Computed values

Q: What does GLLB-SC give for a two-dimensional structure of HgSbSeS$_{2}$ (+0.8% equibiaxial in-plane strain)?
A: The calculated E$_{g}$ is 2.18 eV.

Q: What does DFT-PBEsol give for MnP-type nickel monogermanide (+1.6% (001) biaxial strain, out-of-plane dimension fixed)?
A: The calculated E$_{g}$ is 0.00 eV.

Q: What does GW (G0W0@PBEsol) give for ordered InSe$_{0.5}$S$_{0.5}$ (P$\bar{6}$m2) (-1.5% strain applied along the [11$\bar{2}$0] axis)?
A: The calculated E$_{g}$ is 1.16 eV.

Q: What does HSE06@PBE give for NbTaK$_{2}$O$_{6}$ (R3m)?
A: The calculated E$_{g}$ is 4.08 eV.
Experiment gives KTa0.5Nb0.5O3 (alloy) a band gap of 3.6 eV.

Task: estimate the DFT-r2SCAN result for IrTiSi$_{2}$ (P2$_{1}$/m) (+1% biaxial strain parallel to (001)).
Answer: calculated E$_{g}$ 0.00 eV

Q: What does PBE+D4 give for rock salt lithium chloride (+1% biaxial strain parallel to (001))?
A: The calculated E$_{g}$ is 6.37 eV.
In experiments on unstrained LiCl (Fm-3m), the band gap is 9.4 eV.

Q: What does GW (G0W0@LDA) give for TiO$_{2}$ (titania) (P4$_{2}$/nmc)?
A: The calculated E$_{g}$ is 3.86 eV.
As measured, TiO2 (tetragonal) has a band gap of 3.05 eV.

Q: What does DFT-PBE give for LiAlO$_{2}$ (lithium metaaluminate) (R3m)?
A: The calculated E$_{g}$ is 5.40 eV.

Task: estimate the DFT-PBE result for t-hafnium dioxide (+1.5% [100]/[001] shear strain).
Answer: calculated E$_{g}$ 4.69 eV
Measurements on unstrained HfO2 (phase not stated) find a band gap of 5.8 eV.

Task: estimate the DFT-PBEsol result for Ag2S (Cmce).
Answer: calculated E$_{g}$ 0.00 eV
As measured, Ag2S (P21/c) has a band gap of 1.0 eV (300 K).

Q: What does DFT-PBE give for a sheet of WMoO6?
A: The calculated E$_{g}$ is 1.33 eV.

Q: What does PBE+D3(BJ) give for GeSi$_{3}$C$_{3}$Sn (Cm)?
A: The calculated E$_{g}$ is 0.00 eV.